ordered SnS₁.₂₅Se₀.₇₅ [P1], neutral sulfur vacancy (VS) (site 5 of 5), supercell size: 24 atoms by r2SCAN+rVV10 → theoretical maximum bandgap in the neighbourhood of the Fermi energy 0.607 eV, theoretical HOMO-LUMO energy gap ΔE_HL 0.607 eV [experiment: undoped SnS1.25Se0.75 (alloy, P-3m1): optical gap 1.71 eV (300 K, piezoreflectance)]